DFT results

paramelaconite (Cu4O3) by DFT-PBEsol => lattice constant a 5.814 Å, lattice constant c 9.722 Å; vs measured: a = 5.837, c = 9.932 Å
CdZn2S2Te (P3m1) by DFT-r2SCAN => lattice constant a 4.103 Å, lattice constant c 10.06 Å
RuCoCu2Al6 (#156) by DFT-r2SCAN => lattice constant a 4.097 Å, lattice constant c 9.978 Å
Zr2In9 (#164), zirconium-site tantalum (Ta_{Zr}), 1 in 6 by DFT-r2SCAN => lattice constant a 6.197 Å, lattice constant c 7.983 Å, mean distance from the doped site to its 12 nearest neighbours 3.141 Å, change in volume per atom 0.422 %
InAl4BAs6 (P3m1), Zn substituting for In, 1 in 4 by DFT-r2SCAN => lattice constant a 3.950 Å, lattice constant c 19.55 Å, mean distance from the doped site to its 4 nearest neighbours 2.410 Å, change in volume per atom -1.372 %
δ-LiAlO2 by DFT-HSE06 => lattice constant a 3.861 Å, lattice constant c 8.314 Å, density 3.532 g/cm³, mean distance to the nearest neighbour 1.892 Å, shortest distance between two atoms 1.876 Å; vs measured: a = 3.887, c = 8.3 Å (δ), density 3.51 g/cm³ (δ)
BeTi (Pm-3m), Cu substituting for Ti, 1 in 32 by DFT-r2SCAN => lattice constant a 2.922 Å, mean distance from the doped site to its 8 nearest neighbours 2.431 Å, change in volume per atom -0.542 %
Zr3Ti3Sn2Si (P-62m), Mn substituting for Zr, 1 in 9 by DFT-r2SCAN => lattice constant a 7.286 Å, lattice constant c 3.855 Å, mean distance from the doped site to its 11 nearest neighbours 3.060 Å, change in volume per atom -0.822 %
Ta3W5 (#229) by DFT-r2SCAN => lattice constant a 6.418 Å
Cd9Hg6Te2Se13 (Cm), close pair by DFT-HSE06 => lattice constant a 14.56 Å, lattice constant b 13.19 Å, lattice constant c 10.76 Å, shortest distance between the two Te atoms 4.449 Å
Ti2As (#157), titanium-site zirconium (Zr_{Ti}) (12-fold site), 1 in 18 by DFT-r2SCAN => lattice constant a 6.851 Å, lattice constant c 3.600 Å, mean distance from the doped site to its 12 nearest neighbours 2.903 Å, change in volume per atom 1.703 %
Hf4IrPd (#124) by DFT-r2SCAN => lattice constant a 6.498 Å, lattice constant c 5.568 Å
VWPd4 (#123) by DFT-r2SCAN => lattice constant a 2.739 Å, lattice constant c 11.75 Å, density 12.44 g/cm³, mean distance to the nearest neighbour 2.697 Å, mean distance from W to its 12 nearest neighbours 2.746 Å
B2 VRu (Pm-3m), As substituting for V, 1 in 16 by DFT-r2SCAN => lattice constant a 2.995 Å, mean distance from the doped site to its 8 nearest neighbours 2.542 Å, change in volume per atom 0.881 %
Zn3V2O8 (#64), zinc-site rhenium (Re_{Zn}) (site 2 of 2), 1 in 6 by DFT-PBEsol => lattice constant a 6.080 Å, lattice constant b 11.59 Å, lattice constant c 8.223 Å, mean distance from the doped site to its 6 nearest neighbours 2.004 Å, change in volume per atom 1.060 %
LaCr2Ge2C (P4/mmm) by DFT-PBEsol => lattice constant a 4.002 Å, lattice constant c 5.545 Å, density 7.484 g/cm³, mean distance to the nearest neighbour 2.289 Å, mean distance from Ge to its 14 nearest neighbours 2.906 Å
AgCu2PS4 (Pmn21), Sb substituting for P, 1 in 4 by DFT-r2SCAN => lattice constant a 7.681 Å, lattice constant b 6.365 Å, lattice constant c 6.234 Å, mean distance from the doped site to its 4 nearest neighbours 2.381 Å, change in volume per atom 3.170 %
CaIr2In2 (Fmmm) by DFT-PBEsol => lattice constant a 6.191 Å, lattice constant b 6.209 Å, lattice constant c 11.05 Å, density 10.23 g/cm³, mean distance to the nearest neighbour 2.701 Å, mean distance from Ca to its 16 nearest neighbours 3.425 Å
Hf2InC (#160), hafnium-site zirconium (Zr_{Hf}) (site 1 of 2), 1 in 14 by DFT-r2SCAN => lattice constant a 3.309 Å, lattice constant c 22.36 Å, mean distance from the doped site to its 3 nearest neighbours 2.281 Å, change in volume per atom 0.332 %
zinc-blende ZnPo by DFT-r2SCAN => lattice constant a 6.324 Å; vs measured: a = 6.309 Å (sphalerite, 298 K)
BaHf2O5 (#12), barium-site lead (Pb_{Ba}) (12-fold site), 1 in 6 by DFT-HSE06 => lattice constant a 18.37 Å, lattice constant b 4.091 Å, lattice constant c 9.805 Å, change in volume per atom 0.037 %
MoCr (Fd-3m) by DFT-PBEsol => lattice constant a 5.976 Å, density 9.209 g/cm³, mean distance to the nearest neighbour 2.588 Å, shortest distance between two atoms 2.588 Å
Li2VGeO5 (P4/nmm), Pb substituting for Ge, 1 in 4 by DFT-r2SCAN => lattice constant a 6.607 Å, lattice constant c 4.607 Å, mean distance from the doped site to its 4 nearest neighbours 2.405 Å, change in volume per atom 5.381 %
Sr2ScZrO6 (#14) by DFT-r2SCAN => lattice constant a 5.784 Å, lattice constant b 5.824 Å, lattice constant c 10.02 Å